Computed values

Within PBEsol+U, ordered Hf0.25Zr0.5Ti0.25O2 (#6) (-1.5% biaxial strain in the (010) plane) is found to have a calculated band gap E_g of 3.20 eV.
NaYbS2 (R-3m) (+1% uniaxial strain along [0001]) was studied in HSE06 (remark: 4f levels left out), where its calculated band gap E_g equals 3.27 eV. Experiment gives unstrained NaYbS2 (R-3m) a band gap of 2.7 eV (optical absorption).
RuGe (#221) was studied in HSE03, where its calculated band gap E_g equals 0.00 eV. When RuGe (B20 cubic, P213) is measured, the band gap is 0.15 eV (ceramic, electrical resistivity).
Within r²SCAN, lutetium orthotantalate (LuTaO4) (#31) is found to have a calculated band gap E_g of 4.87 eV.
Within GW (G₀W₀@PBE), InGaAlP3 (#44) (+3% biaxial strain in the (001) plane) is found to have a calculated band gap E_g of 1.80 eV.
Within rSCAN, Co3NiSi4 (#146) (+3% uniaxial strain along [1-100]) is found to have a calculated band gap E_g of 0.00 eV.
Within PBE0, K2Ge2Se5 (#11) (+4.5% shear strain between [001] and [010]) (remark: doubtful: the k-points may have missed a band edge, or a crossing of bands) is found to have a calculated band gap E_g of 3.55 eV.
Within HSE06, ordered Ba0.5Sr0.5TiO3 (#225) (-1.5% uniaxial strain along [111]) is found to have a calculated band gap E_g of 3.26 eV. Measurements on Ba0.5Sr0.5TiO3 (alloy, Pm-3m) find an optical gap of 3.2 eV (film, spin-coated at 8000 rpm on Si, annealed at 850 C, Tauc plot from reflectance).
ordered Si0.5Ge0.5 (#44) was studied in PBEsol, where its calculated band gap E_g equals 0.32 eV. When Si0.5Ge0.5 (alloy, amorphous) is measured, the optical gap is 1.43 eV (film, hydrogenated a-Si,Ge:H, about 50 at.% Ge, magnetron sputtered, Tauc plot).
Within HSE06, LaScHf2O7 (C2/c) (C2 order with 33% unlike pairs) is found to have a calculated band gap E_g of 5.77 eV.
Hf2Zr2WC5 (#166) (+0.5% biaxial strain in the (0001) plane) was studied in PBE, where its calculated band gap E_g equals 0.00 eV.
ordered Sn0.5Ge0.5S2 (#164) was studied in HSEsol, where its calculated band gap E_g equals 1.33 eV.
Within PBEsol, ordered Mg0.75Zn0.25O (#65) is found to have a calculated band gap E_g of 3.33 eV.
rock-salt boron monophosphide was studied in HSE06, where its calculated band gap E_g equals 0.00 eV. Experiment gives BP (adamantine, F-43m) a band gap of 2.0 eV (300 K).
Within r²SCAN, Na2Mg2CS (#99) (-0.75% biaxial strain in the (001) plane) is found to have a calculated band gap E_g of 1.19 eV.
Ge2Si (#119) (+2% biaxial strain in the (110) plane) was studied in PBE0@PBE, where its calculated band gap E_g equals 1.33 eV.